{"compound": "Sr12BiV7O32", "space_group": "P1, No. 1", "method": "r2SCAN meta-GGA", "bulk elastic modulus [GPa]": 87}
{"compound": "Sb4As2Se3", "space_group": "C2/m, No. 12", "method": "r2SCAN+rVV10", "bulk elastic modulus [GPa]": 33}
{"compound": "InGaS2", "space_group": "P21/m, No. 11", "method": "r2SCAN meta-GGA", "bulk elastic modulus [GPa]": 23}
{"compound": "ThPaO4", "space_group": "Fd-3m, No. 227", "method": "r2SCAN meta-GGA", "bulk elastic modulus [GPa]": 193}
{"compound": "Sr2Eu2Te3", "space_group": "R-3m, No. 166", "method": "r2SCAN+rVV10", "bulk elastic modulus [GPa]": 29}
{"compound": "rock salt manganese mononitride", "method": "r2SCAN meta-GGA", "bulk elastic modulus [GPa]": 202, "experiment": "MnN (I4/mmm): bulk modulus 173 GPa (powder, X-ray diffraction in a diamond anvil cell)"}
{"compound": "KMgSb", "space_group": "P4/nmm, No. 129", "method": "r2SCAN meta-GGA", "bulk elastic modulus [GPa]": 25}
{"compound": "caesium telluride", "space_group": "Pnma, No. 62", "method": "r2SCAN+rVV10", "bulk elastic modulus [GPa]": 9}
{"compound": "NdOsSi", "space_group": "P4/nmm, No. 129", "method": "r2SCAN+rVV10", "bulk elastic modulus [GPa]": 91}
{"compound": "CsCuSiS3", "space_group": "P21/c", "method": "r2SCAN+rVV10", "bulk elastic modulus [GPa]": 17}
{"compound": "BCTSe", "space_group": "Ama2, No. 40", "method": "r2SCAN+rVV10", "bulk elastic modulus [GPa]": 44}
{"compound": "LiCd2AlTe4", "space_group": "I-4, No. 82", "method": "r2SCAN meta-GGA", "bulk elastic modulus [GPa]": 35}
{"compound": "Fe5GeB2", "space_group": "I4/mcm, No. 140", "method": "r2SCAN meta-GGA", "bulk elastic modulus [GPa]": 196}
{"compound": "SrMgPt", "space_group": "P4/nmm", "method": "r2SCAN meta-GGA", "bulk elastic modulus [GPa]": 52}
{"compound": "K2Sc6Te9", "space_group": "P63/mcm", "method": "r2SCAN+rVV10", "bulk elastic modulus [GPa]": 34}
{"compound": "ZrPtSi", "space_group": "Pnma, No. 62", "method": "r2SCAN meta-GGA", "bulk elastic modulus [GPa]": 196}
{"compound": "ScBO3", "space_group": "Cmcm", "method": "r2SCAN meta-GGA", "bulk elastic modulus [GPa]": 196, "experiment": "ScBO3 (R-3c): bulk modulus 166 GPa (synchrotron powder XRD in a diamond anvil cell at room temperature)"}
{"compound": "Ru4Cu", "space_group": "P-3m1, No. 164", "method": "r2SCAN meta-GGA", "bulk elastic modulus [GPa]": 282}
{"compound": "BaCa2Te3", "space_group": "P-3m1, No. 164", "method": "r2SCAN+rVV10", "bulk elastic modulus [GPa]": 38}
{"compound": "TlIn2AlS4", "space_group": "C2/c", "method": "r2SCAN meta-GGA", "bulk elastic modulus [GPa]": 24}
{"compound": "TlPt2S3", "space_group": "P-3m1, No. 164", "method": "r2SCAN+rVV10", "bulk elastic modulus [GPa]": 43}
{"compound": "TiMnAl", "space_group": "P4122, No. 91", "method": "r2SCAN meta-GGA", "bulk elastic modulus [GPa]": 97}
{"compound": "NaNd3Al2O8", "space_group": "Amm2", "method": "r2SCAN meta-GGA", "bulk elastic modulus [GPa]": 170}
{"compound": "NiRu4Al5", "space_group": "P4/m, No. 83", "method": "r2SCAN meta-GGA", "bulk elastic modulus [GPa]": 209}